First-principles data

Crystal, Space group, Case, observed, Theory, Remark, Result
Pt2IrY3Mg3, P31m, -, -, r²SCAN+SOC, -, electronic DOS in a window of about ±0.4 eV centered on the Fermi energy 0.622 states/eV per atom
Zn3BeSeTe3, Cm, "(010)-oriented surface, 6.2 Å thin film", -, PBEsol, -, specific surface energy 0.33 J m⁻²
Pb5S2I6, C2/m, "2D sheet, 3 monolayers", -, vdW-DF-cx, -, hole conductivity effective mass (directional harmonic mean) 1.152 m0
AgLaSrS2Te, Cmcm, "neutral V_Te defect, 36-atom host supercell", -, r²SCAN, -, calculated largest eigenvalue gap in the neighborhood of the Fermi level 1.351 eV; calculated E_gap (HOMO-LUMO) 1.351 eV
NbCrCN, R3m, -, -, HSE12s, -, calculated electronic band gap 0.00 eV
Bi2CoScZr2Hf3, Ama2, -, -, MACE-MPA-0 (machine-learned potential), -, Voigt–Reuss–Hill shear modulus 47.56 GPa; polycrystalline Young's modulus (Hill) 123.9 GPa; highest phonon frequency at q = 0 for the cell used in the calculation 227.8 cm^-1; energy relative to the composition-weighted average of Hf4Zr2CoBi2 and Zr2Sc4CoBi2 in their Amm2 forms 20.19 meV atom⁻¹; ν (Hill average) 0.303; longitudinal sound speed in the polycrystalline material 4.007 km/s
α-SnSe, Pnma, "Cl substituting for Se, 12.5% Cl", "undoped SnSe (Pnma): band gap = 0.88 eV (polycrystal, 95% dense, UV-Vis-NIR reflectance)", rev-vdW-DF2, -, calculated largest eigenvalue gap in the neighborhood of the Fermi level 0.265 eV; calculated E_gap (HOMO-LUMO) 0.000 eV
PtIr8, I4/mmm, "(101)-oriented surface, 3.5 Å thin film", -, HSE06, doubtful: it includes the strain energy of another functional's geometry, specific surface energy 2.90 J m⁻²
Al2Co3Mg, -, "(110)-oriented film, around 8 Å in thickness", -, PBEsol, -, workfunction 4.53 eV
Zn3Cd3S4Te2, P3m1, "neutral V_Te defect (site 2 of 2), 36-atom host supercell", -, HSE06, -, calculated largest eigenvalue gap in the neighborhood of the Fermi level 1.348 eV; calculated E_gap (HOMO-LUMO) 1.348 eV
MoRu3Al2, P4/mmm, "(101) surface, 8.5 Å film", -, LDA, -, workfunction 4.48 eV
In2Hf5, C2/m, -, -, OFR2, doubtful: it includes the strain energy of another functional's geometry, formation energy from the elements -0.14 eV atom⁻¹
ordered Mg1.5Cd0.5Pt3Si, R3m, -, -, r²SCAN, -, formation energy from the elements -0.79 eV atom⁻¹
ZrRh6Ge4, P-6m2, "neutral C interstitial, 33-atom cell, from the pure elements", -, MACE-MPA-0 (machine-learned potential), -, ΔEf 1.36 eV
Ni5Co3, Cmmm, -, -, PBEsol, -, electronic DOS in a window of about ±0.4 eV centered on the Fermi energy 1.236 states/eV per atom; spin polarization near the Fermi level -69.47 %; Voigt–Reuss–Hill shear modulus 119.8 GPa; polycrystalline Young's modulus (Hill) 307.3 GPa; maximum local spin moment 1.699 μB; ν (Hill average) 0.283
BiSn2Ga, I-42d, "(110)-oriented surface, 6.8 Å thin film", -, WC, doubtful: it includes the strain energy of another functional's geometry, specific surface energy 0.51 J m⁻²
ordered W0.6Mo0.4S1.4Se0.6, Cm, -, -, LDA, doubtful: it includes the strain energy of another functional's geometry, formation energy from the elements -0.92 eV atom⁻¹
Ir3Ca2Si, R-3m, "Ni_Si defect, 1 in every 4 substituted", -, HLE17, -, electronic DOS in a window of about ±0.4 eV centered on the Fermi energy 0.538 states/eV per atom
ordered Mg0.5Zn0.5S0.75Te0.25, Cm, "Al_Mg defect (next to 2 S and 2 Te), Al doping level: 12.5%", -, HSE06, -, calculated largest eigenvalue gap in the neighborhood of the Fermi level 2.324 eV; calculated E_gap (HOMO-LUMO) 0.000 eV
ordered HgS0.25Te0.75, P-4m2, -, -, AM05, -, calculated E_gap (HOMO-LUMO) 0.000 eV
pyrite-type SiN2, -, "Se_Si defect, 1 in every 16 substituted", -, HSE06, -, unit-cell edge length a 4.458 Å; mean distance between the dopant and its 6 nearest neighbours 2.054 Å; per-atom volume change ΔV/V0 2.565 %
RuIr, P-6m2, "(11-20) surface, 4.1 Å film", -, rev-vdW-DF2, -, calculated electronic band gap 0.00 eV
Sc3RuAl2, P4/mmm, "Fe substituting for Ru, 1 in 4", -, vdW-DF-cx, doubtful: it includes the strain energy of another functional's geometry, ΔE_sub 1.10 eV
SnCuAgTe3, P21/m, -, -, HSE06, -, electronic DOS in a window of about ±0.4 eV centered on the Fermi energy 0.411 states/eV per atom